r²SCAN gives magnesium orthotitanate (Mg2TiO4) (Imma) a ΔE_f of -3.2 eV atom⁻¹. When Mg2TiO4 (Fd-3m) is measured, the formation enthalpy is -2164 kJ/mol (298 K).
OFR2 predicts that Na2YAsO4 (P2/m) has a calculated band-gap energy of 1.5 eV.
MACE-MPA-0 (machine-learned potential) gives Sr2ZnO2I2 (C2/m) a mean atomic volume of 25 Å3/atom.
SevenNet-0 (machine-learned potential) gives Hf2CAs (P63/mmc) (at the lattice parameters of Hf2CSb) a C44 of 43.51 GPa, a Poisson's ratio (Hill) of 0.303, a longitudinal sound speed in the polycrystalline material of 3.772 km s⁻¹, a transverse wave speed c_T in a polycrystalline solid of 2.005 km s⁻¹ and an elastic Debye temperature θ_D of 257.0 K.
HSEsol gives NaScSn2O6 (P4/mmm) a calculated band-gap energy of 3.1 eV.
MS2 gives TiPt3Al5 (Imm2) a mean density of states in a window of roughly ±0.2 eV centred on E_F of 0.568 states/eV per atom.
r²SCAN gives a two-dimensional (2D) nanosheet of Mo4Se3Te5 (remark: doubtful) an E_vac − E_F of 5.2 eV.
GW (G0W0 from HSE06) predicts that xenon (Xe) (Im-3m) (under 1.5 GPa) has a calculated min. direct gap of 9.463 eV and a median of the optical transition energies of 12.97 eV. Experimentally, Xe (solid, Fm-3m) at ambient pressure has a band gap of 9.28 eV (exciton absorption spectrum).
HSE06 predicts that TaMoRh8 (Cmmm) has a mean atomic volume of 14 Å3/atom.
r²SCAN gives Sb4As2SeS2 (P-1) (C2/m-type ordering) a mean density of states in a window of roughly ±0.4 eV centred on E_F of 0.162 states/eV per atom.
optB88-vdW gives Zr3Cu (Pm-3m) a mean atomic volume of 20 Å3/atom.
rev-vdW-DF2 predicts that MnIr3O8 (R-3m) (+1% strain applied along the [11-20] axis) has a mean atomic volume of 12 Å3/atom.
PBEsol gives Bi2S2Te (I4/mmm) a mean density of states in a window of roughly ±0.2 eV centred on E_F of 0.317 states/eV per atom.
PBEsol predicts that Fe2Pt2Pd5 (C2/m) (without spin polarization) has a mean atomic volume of 14 Å3/atom.
MS-PBEl predicts that Hf2Ir3Ni3 (Pmmm) (remark: doubtful: it includes the strain energy of another functional's geometry) has a ΔE_f of -0.7 eV atom⁻¹.
MACE-MPA-0 (machine-learned potential) predicts that MnGa2 (P4/mmm) has a mean atomic volume of 17 Å3/atom.
HSE12s gives NaScS2 (P63/mmc) a calculated band-gap energy of 2.8 eV.
vdW-DF-cx gives Hf4Ir3RhPt4Zn4 (P-43m) a calculated band-gap energy of 0.0 eV.
SevenNet-0 (machine-learned potential) gives Ti3NbAl12 (Im-3m) a ΔE_f of -0.5 eV atom⁻¹.
PBEsol gives Cs3LuF6 (Fm-3m) a ΔE_f of -3.3 eV atom⁻¹.
HISS gives C8H8OS2 (P-1) (biaxial ε_∥ = +1.5%, (001) plane) a calculated min. direct gap of 3.120 eV and a hole conductivity effective mass (directional harmonic mean) of 3.979 mₑ.
HSE06 predicts that CuMn2Se4 (Fd-3m) (all spins aligned parallel) has a calculated band-gap energy of 0.0 eV.
SCAN predicts that lutetium monotelluride (LuTe) (P63/mmc) (remark: doubtful) has a mean density of states in a window of roughly ±0.2 eV centred on E_F of 0.372 states/eV per atom.
r²SCAN predicts that Ba2Mg2PBiO (Cm) has an average electron effective mass of 0.34 mₑ.
HSE06 gives Nb3C2 (P4/mbm) a lowest optical-branch frequency at the BZ center (negative for an imaginary mode) of 109.5 cm-1.
r²SCAN+rVV10 predicts that CoNiSn (P-62m) has a mean atomic volume of 14 Å3/atom. Experiment gives CoNiSn (P63/mmc) a volume of 12.76 Å³/atom (diffraction).
PBEsol predicts that ZrTa2Al4 (I4/mmm) has a calculated band-gap energy of 0.0 eV.
PET-OMat-S (machine-learned potential) gives Zr2WCo3AlGe2 (Pm) a shear modulus (VRH average) of 74.33 GPa, a polycrystalline Young's modulus (Hill) of 193.5 GPa, a Poisson's ratio (Hill) of 0.302, a longitudinal sound speed in the polycrystalline material of 5.441 km s⁻¹, a transverse wave speed c_T in a polycrystalline solid of 2.899 km s⁻¹ and an elastic Debye temperature θ_D of 391.7 K.
PBEsol predicts that V6NO (R-3) has a mean density of states in a window of roughly ±0.2 eV centred on E_F of 0.858 states/eV per atom.
PET-MAD-S 1.6 (machine-learned potential) gives Al3Se2S (C2/m) (C2/m-type ordering) a mean atomic volume of 19 Å3/atom.
PBEsol+DMFT predicts that V2GaC MAX phase has a largest long-lived d-shell local moment in the paramagnetic state of 0.126 μ_B, a maximum equal-time d-shell moment of 1.794 μ_B and an effective mass enhancement of 1.212.
TPSS predicts that C2BiO3 (C2/m) (remark: doubtful: it includes the strain energy of another functional's geometry) has a ΔE_f of -0.9 eV atom⁻¹.